Co$_{2}$MnMo (#156); r2SCAN; ρ: 8.92 g/cc; energy above the convex hull of competing phases: 194 meV atom⁻¹; E$_{coh}$: 4.50 eV atom⁻¹; Fermi-level density of states: 0.91 per eV per atom
Cu2CoTiS4 (I-42m); HSE06; calculated band-gap energy: 1.60 eV
PbPo$_{2}$Sn (#166); HSE06; calculated band-gap energy: 0.18 eV
As$_{4}$GeSn$_{2}$ (#156); r2SCAN+rVV10; E$_{form}$: 0.05 eV atom⁻¹
ScMoO4 (Pbcn); derived from the RPA on the spins' coupling (on r2SCAN+U's orbitals) (remark: too small to rank the orders); RPA energy of the ferromagnetic state relative to the most stable antiparallel order: 1 meV per magnetic atom
cubic BaZrO3 (Pm-3m), (211) surface; r2SCAN; surface formation energy: 1.42 J m⁻²
Fe3Ge (P63/mmc); r2SCAN; largest site-resolved magnetic moment: 2.72 μ_B; volume magnetization μ$_{0M}$: 1.83 T; unsigned degree of spin polarisation at E$_{F}$: 12 %; energy of the lowest non-ferromagnetic order relative to the ferromagnetic state: 125 meV per magnetic atom; vs experiment: Fe3Ge (Ni3Sn type, P63/mmc): saturation moment per atom = 1.43 μB; Fe3Ge (Pm-3m): ordered moment = 2.2 μB (for Fe, magnetization and Mossbauer spectroscopy)
LiZn2AlTe4 (I-42m), light: 450, lifetime: 1, gap: HSE06, bands: semilocal; HSE06, with r2SCAN's spin-orbit correction; calculated bandgap of the PV cell absorber: 2.38 eV
Mn2Ti3N5 (P4/mmm); r2SCAN+U; volume: 9.7 Å³/atom
ScAu2Al2 (C2/m), no spin; r2SCAN; volume: 17.6 Å³/atom
Th5IrGa3P3 (P3m1); r2SCAN; volume: 23.9 Å³/atom
osmium ditelluride (OsTe$_{2}$) (#205); r2SCAN; bulk modulus B: 140 GPa
Zn2Sc2O5 (C2/c); r2SCAN; magnetization M: 0.00 μB/atom
TaIrB (Pnma); r2SCAN; bulk modulus B: 323 GPa
Co$_{2}$FePd$_{3}$ (#65); r2SCAN; largest site-resolved magnetic moment: 3.37 μ_B; volume magnetization μ$_{0M}$: 1.20 T; unsigned degree of spin polarisation at E$_{F}$: 58 %; energy of the lowest non-ferromagnetic order relative to the ferromagnetic state: 74 meV per magnetic atom
SnZn$_{2}$Zr$_{2}$ (#141); r2SCAN; E$_{form}$: -0.36 eV atom⁻¹
NiO$_{3}$Zn$_{2}$ (#164); r2SCAN+U; ρ: 6.89 g/cc; energy above the convex hull of competing phases: 76 meV atom⁻¹
BaMoO3 (Pn-3); r2SCAN; E$_{form}$: -2.48 eV atom⁻¹; vs experiment: BaMoO3 (Pm-3m): formation enthalpy = -1234 kJ/mol
I$_{5}$YYb (#12); r2SCAN+rVV10; E$_{form}$: -1.67 eV atom⁻¹
Mn₃NbC (P4/nmm); r2SCAN; E$_{form}$: -0.25 eV atom⁻¹
N$_{2}$NbV (#194); PBEsol; volume: 9.5 Å³/atom
Ca3GeS2 (Cmcm); r2SCAN; E$_{form}$: -1.86 eV atom⁻¹
F$_{5}$Mn$_{2}$ (#2); HSE06; magnetization M: 0.00 μB/atom
BaCl$_{6}$Ni$_{2}$ (#2); r2SCAN+U; E$_{form}$: -1.65 eV atom⁻¹